| Crystal | Space group | System | lab value | Theory | Remark | Maximum zone-center phonon frequency (no LO-TO splitting) [cm⁻¹] |
|---|---|---|---|---|---|---|
| La-Ag-Zn compound La4Ag3Zn | P4/mmm | at 4 GPa | - | PET-OMAD-S (machine-learned potential) | doubtful: it relaxed to a cell whose proportions differ from the given one's by over 8%; without LO-TO splitting | 141 |
| HfPtSSe3 | P3m1 | at 1.5 GPa | - | rVV10 | without LO-TO splitting | 288 |
| lead germanide (Pb3Ge4) | R-3m | - | - | PET-OMAD-S (machine-learned potential) | without LO-TO splitting | 238 |
| Pt5GaP | P4/mmm | - | - | r2SCAN | without LO-TO splitting | 351 |
| tin tungsten selenide (SnW2Se6) | C2/m | - | - | r2SCAN+rVV10 | without LO-TO splitting | 299 |
| Cd3ZnSeTe3 | R3m | -0.75% biaxial strain in the (10-10) plane | - | PBEsol | without LO-TO splitting | 215 |
| strontium aluminum telluride (SrAl2Te4) | Cccm | - | - | PBEsol | without LO-TO splitting | 353 |
| Cu2GeSSe2 | Imm2 | - | - | r2SCAN | without LO-TO splitting | 291 |
| Ge4RuP4 | P1 | +1.5% biaxial strain in the (001) plane | - | HSE06 | without LO-TO splitting | 421 |
| B11 TiAg | - | +1.6% uniaxial strain along [110] | - | HSE06 | without LO-TO splitting | 316 |
| Y-Pt-In compound Y2Pt2In | Immm | - | - | LDA | without LO-TO splitting | 195 |
| Ca3SeTe2 | Immm | - | - | PET-MAD-S 1.6 (machine-learned potential) | without LO-TO splitting | 193 |
| cubic boron phosphide | - | -0.8% uniaxial strain along [001] | unstrained BP (zinc blende, F-43m): highest zone-centre phonon = 794 cm⁻¹ (300 K, Raman scattering) | optB88-vdW | without LO-TO splitting | 812 |
| Ba4SiGeO8 | Pmn21 | - | - | r2SCAN | without LO-TO splitting | 911 |
| yttrium copper arsenide (YCu3As2) | P-3m1 | - | - | r2SCAN | without LO-TO splitting | 202 |
| CsBa2O6At | R-3 | on the lattice of RbBa2O6At | - | PBEsol | without LO-TO splitting | 649 |
| Cd4S3Se | I4/mmm | - | - | PBEsol | without LO-TO splitting | 246 |
| Ba2LuPO6 | Fm-3m | +1.6% biaxial strain in the (001) plane, other dimensions held | - | PET-MAD-S 1.6 (machine-learned potential) | without LO-TO splitting | 729 |
| NiAu2Ga | Pmmm | - | - | PBEsol | without LO-TO splitting | 193 |
| wurtzite-derived zinc silicon nitride | - | -1% biaxial strain in the (001) plane | - | PBEsol | without LO-TO splitting | 931 |
| Ti-Ta compound TiTa4 | R-3m | -2.4% biaxial strain in the (0001) plane | - | EAM (force field) | without LO-TO splitting | 246 |
| Hf-Ga-Bi compound Hf2GaBi3 | P-4m2 | -1.5% biaxial strain in the (001) plane | - | PBEsol | without LO-TO splitting | 188 |
| Hg4SSe2Te | P3m1 | - | - | Stillinger-Weber (force field) | without LO-TO splitting | 330 |
| Cu2Si | P-62m | - | - | PET-MAD-S 1.6 (machine-learned potential) | without LO-TO splitting | 335 |